First-principles data

PET-OMat-S (machine-learned potential) run on CoRu4 [R-3m, No. 166], (0001) plane strained biaxially by -2.4% finished: atomic volume = 12.8 Å³/atom
r2SCAN+D4 run on BiSbSe3 [R3m, No. 160] finished: atomic volume = 28.3 Å³/atom
LDA run on AlLa2O6Sc [P-6m2, No. 187] finished: atomic volume = 13.8 Å³/atom
PBE+D3(BJ) run on ZnSiN2 [R3m] finished: atomic volume = 10.6 Å³/atom
PBEsol run on W3Mo2 [Fmmm], +2% biaxial strain in the (001) plane finished: atomic volume = 15.9 Å³/atom
PET-OMat-S+D3(BJ) (machine-learned potential) run on In2SSe [P3m1, No. 156], 33% unlike-species pairs, P3m1 ordering finished: atomic volume = 27.9 Å³/atom
PBE run on BiCu [P6_3/mmc, No. 194], under uniaxial strain of +3.6% in the [1-100] direction finished: atomic volume = 22.2 Å³/atom
PBEsol run on NiTa2 [Fm-3m, No. 225], under uniaxial strain of +1.6% in the [001] direction finished: atomic volume = 17.1 Å³/atom; vs experiment: unstrained NiTa2 (I4/mcm): volume 15.69 Å³/atom (diffraction)
PBE run on Y3BAs4 [P3m1], at 8 GPa finished: atomic volume = 25.2 Å³/atom
PBEsol run on HfN [P6_3/mmc, No. 194] finished: atomic volume = 11.8 Å³/atom; vs experiment: HfN (Fm-3m): volume 11.53 Å³/atom (diffraction)
PBEsol run on beta-tin Si [I41/amd], +1% biaxial strain in the (001) plane finished: atomic volume = 15.2 Å³/atom; vs experiment: unstrained Si (Fd-3m): volume 20.02 Å³/atom (300 K, diffraction)
SevenNet-0 (machine-learned potential) run on orthorhombic tridymite (O2Si) [C222_1, No. 20] finished: atomic volume = 15.8 Å³/atom; vs experiment: volume 15.08 Å³/atom (diffraction)